LDA predicts that ZrTi₃N₄ (I4/mmm, no. 139) (remark: doubtful: it includes the strain energy of another functional's geometry) has a formation enthalpy of -2.18 eV per atom.
PBEsol gives Ca₂MgAg₃ (P3̄m1, no. 164) a formation enthalpy of -0.25 eV per atom.
As measured, CaSi2 (R-3m) has a formation enthalpy of -113.4 kJ/mol, or -0.3918 eV/atom (6-layer polytype, powder, 298 K, Knudsen effusion mass spectrometry and microbalance). PBEsol predicts that tr6-calcium disilicide has a formation enthalpy of -0.42 eV per atom.
HSE06 gives Zr₅TiIr₂ (P4̄m2, no. 115) (remark: doubtful: it includes the strain energy of another functional's geometry) a formation enthalpy of -0.46 eV per atom.